First-principles data

As measured, YH2 (Fm-3m) has a density of 4.237 g/cm³ and a = 5.2 Å (fcc (beta phase, fluorite type), 300 K, quoted from earlier experiments). At the r²SCAN level, delta-YH<sub>2</sub> shows a mass density of 4.292 g/cc, an average nearest-neighbor distance of 2.252 Å, a lattice constant a of 5.201 Å and a mean Y-site bond distance (CN = 8) of 2.252 Å.